First-principles data

formula & space group & system & functional & remark & cell volume per atom [A^3/atom] & experimental value \\
\hline
V2MoCoIr2Si3 & Amm2, no. 38 & - & PBEsol & - & 13.2 & - \\
Pd3Ag2Pb & Cmmm, no. 65 & - & r2SCAN & - & 17.1 & - \\
HfZrSe10 & Amm2 & -1.2% biaxial strain in the (001) plane & r2SCAN+D3(BJ) & - & 25.6 & - \\
ScNi2 & Fd-3m, no. 227 & - & optPBE-vdW & - & 13.8 & volume = 13.72 Å³/atom (diffraction) \\
CoCu6Al7 & P2/m, no. 10 & (001) in-plane biaxial strain of -1.5% & HSE06 & - & 12.7 & - \\
Cs3InF4 & R3m, no. 160 & - & HSE06 & - & 27.4 & - \\
MgZn2Hg2Te5 & Imm2, no. 44 & - & PBEsol & - & 31.6 & - \\
Pb2SeTe & R-3m, no. 166 & - & PBEsol & - & 30.8 & - \\
Ta16AlGa & C2/m & - & MACE-MPA-0 (machine-learned potential) & - & 17.9 & - \\
Rb4HfSe4 & I-42m, no. 121 & (001) in-plane biaxial strain of +2.25% & r2SCAN & - & 51.3 & - \\
La3PdNi2 & P4/mmm, no. 123 & - & MACE-MPA-0 (machine-learned potential) & - & 23.3 & - \\
HfIr7 & Fm-3m, no. 225 & - & HSE06 & - & 14.6 & - \\
Ti5Si & Cmmm & - & r2SCAN+SOC & - & 16.1 & - \\
palladium monotelluride & P6_3mc, no. 186 & - & r2SCAN & - & 26.3 & PdTe (P63/mmc): volume = 21.17 Å³/atom (diffraction) \\
C22H12S2 & P21 & at 6 GPa & SevenNet-0+D3(BJ) (machine-learned potential) & - & 8.1 & C22H12S2 (P21) at ambient pressure: volume = 10.66 Å³/atom (293 K, diffraction) \\
Pb3Ti2SnO9 & Cm, no. 8 & under uniaxial strain of -4.5% in the [001] direction & r2SCAN & - & 12.7 & - \\
Ca3YNP2 & Immm, no. 71 & under uniaxial strain of -1.5% in the [001] direction & PBEsol & - & 21.5 & - \\
CH8N4O4Se & P-1, no. 2 & - & MACE-MPA-0+D3(BJ) (machine-learned potential) & - & 10.1 & - \\
TlInF6 & R-3, no. 148 & - & SevenNet-0 (machine-learned potential) & - & 16.6 & - \\
La3LuSc2O9 & P3m1 & - & r2SCAN & - & 14.0 & - \\
zinc hexafluorogermanate & P-31c, no. 163 & - & PBEsol & - & 11.7 & - \\
tetragonal strontium tungstate & - & (110) in-plane biaxial strain of -1.2% & PET-OMAD-S (machine-learned potential) & - & 14.2 & - \\
SrLi4Ge3 & P4/mmm, no. 123 & - & PBEsol & - & 20.3 & - \\
Cd7O3Te4 & R3m, no. 160 & - & MACE-MPA-0 (machine-learned potential) & - & 27.2 & - \\
MoNi5Al4 & P4/mmm, no. 123 & (001) in-plane biaxial strain of +1.5% & PET-OMat-S (machine-learned potential) & - & 12.3 & - \\
Bi2SbS2 & C2/m, no. 12 & (001) in-plane biaxial strain of +4.5% & CHGNet 0.3.0 (machine-learned potential) & doubtful: it relaxed to a cell whose proportions differ from the given one's by over 8% & 29.9 & - \\
Mn4C & Pm-3m & - & HSE06 & doubtful & 14.6 & - \\
Al3B2N3As2 & R3m, no. 160 & - & PBEsol & - & 12.3 & - \\
MgHg3S4 & R3m, no. 160 & - & HSE06 & - & 25.2 & - \\
SrLiAs & P6_3/mmc, no. 194 & - & PET-OMAD-S (machine-learned potential) & - & 23.1 & SrLiAs (Pnma): volume = 23.13 Å³/atom (295 K, diffraction) \\
CoPd5 & R32, no. 155 & under 6 GPa & MS-PBEl & - & 13.8 & - \\
C7H8S & P2_1, no. 4 & under 2 GPa & HSE06+D3 & - & 9.1 & - \\